DFT results

Al₄Ga₃InEu₂Ba₂ (space group #107); DFT (PBEsol); V/N: 25.7 Å^3/atom
AgPt₂Pd₂Eu (space group #44); r2SCAN meta-GGA; net magnetic moment μ: 1.13 Bohr magnetons per atom
Sn₂GeSi (space group #25), under biaxial strain of -0.75% in the (001) plane; DFT (PBEsol); V/N: 27.4 Å^3/atom
kesterite-type SnZnCu₂Se₄, +2% biaxial (001) strain at constant perpendicular cell length; DFT (PBEsol); calculated band gap: 0.00 eV; vs experimental value: unstrained SnZnCu2Se4 (kesterite, I-4): band gap 1.05 eV (direct, at zone centre, diffuse reflectance and transmission)
Al₂ScN₃ (space group #187); HSE06 hybrid DFT; calculated direct band gap: 3.723 eV
Cs₂AsCl₅ (space group #107); vdW-DF-cx; CBM effective mass: 1.47 m_0
Ba₂Sb₂O₂Te₃ (space group #12); r2SCAN-L; V/N: 29.9 Å^3/atom
Pt₅AgTa₂ (space group #123); HSE06 hybrid DFT; calculated band gap: 0.00 eV
TaScBa₂O₆ (space group #87), in the Sr₂ScTaO₆ lattice; HSE06 hybrid DFT; calculated direct band gap: 4.758 eV; vs experimental value: unstrained TaScBa2O6 (Fm-3m): band gap 4.66 eV (powder, diffuse reflectance)
Tl₃YLa₂Se₆ (space group #12); HSE06 hybrid DFT; calculated band gap: 2.05 eV
Ac₂SeSBr₂ (space group #115), under biaxial strain of +1% in the (001) plane; HSE12; calculated direct band gap: 4.454 eV
Zn₃Pt₂Rh (space group #123); MACE-MPA-0 (machine-learned potential); wavenumber of the lowest-lying optical phonon at the Brillouin zone centre (negative if imaginary): 76.56 cm-1